crystal, symmetry, case, method, calculated smallest direct gap [eV], experiment
Ba₂YInSe₅ (barium yttrium indium selenide), #36, after r2SCAN+rVV10 structural relaxation, hybrid DFT (HSE06), 2.04, "band gap 2.31 eV (powder, diffuse reflectance)"